Simulation summary

cubic BaZrO3 [Pm-3m] | LDA | cell volume per atom 14.3 Å³/atom [experimental value: volume 14.73 Å³/atom (diffraction)]
trigonal PtHgIn [P3m1], 33% unlike-species pairs, P3m1 ordering | PET-MAD-S 1.6 (machine-learned potential) | cell volume per atom 22.2 Å³/atom
monoclinic ordered W0.25Mo0.75Se2 [Pm] | rev-vdW-DF2 | cell volume per atom 21.5 Å³/atom
Cd2Bi2S4IBr [Cm], +1.2% biaxial strain in the (001) plane | PET-OMAD-S (machine-learned potential) | cell volume per atom 25.5 Å³/atom
cubic PtSi [P213] | GGA-PBEsol | cell volume per atom 14.7 Å³/atom [experimental value: PtSi (Pnma): volume 14.79 Å³/atom (diffraction)]
AlP [P63/mmc], at 2 GPa, started as P63/mmc | GFN1-xTB (tight binding) | cell volume per atom 24.2 Å³/atom
tetragonal ordered Zr0.5Hf0.5O2 [I-4m2] | PBEsol+U | cell volume per atom 14.1 Å³/atom
orthorhombic ordered W0.5Mo0.5 [Cmmm], biaxially strained by -3.6% in the (001) plane | MACE-MPA-0 (machine-learned potential) | cell volume per atom 15.3 Å³/atom
rhombohedral PbSnS2 [R-3m] | PET-OMAD-S (machine-learned potential) | cell volume per atom 24.6 Å³/atom
monoclinic VPtTe4 [P2/m], uniaxial strain ε = -0.8% along [100] | PBE+D3(BJ) | cell volume per atom 24.5 Å³/atom
TiRuO3 [Cc] | GGA-PBE | cell volume per atom 10.4 Å³/atom
hexagonal Lu2Sc2Si3 [P-6m2] | GGA-PBEsol | cell volume per atom 24.5 Å³/atom
tetragonal GeO [P4/nmm] | r2SCAN+rVV10 | cell volume per atom 13.6 Å³/atom
cubic AlSb [Pa-3] | GGA-PBEsol | cell volume per atom 26.4 Å³/atom [experimental value: AlSb (F-43m): volume 28.86 Å³/atom (diffraction)]
orthorhombic ordered W0.5Mo0.5Te2 [Pmn21] | PBE+D3(BJ) | cell volume per atom 24.5 Å³/atom
CoTi2 [Fm-3m] | MACE-MPA-0 (machine-learned potential) | cell volume per atom 15.9 Å³/atom [experimental value: CoTi2 (Fd-3m): volume 12.70 Å³/atom (diffraction)]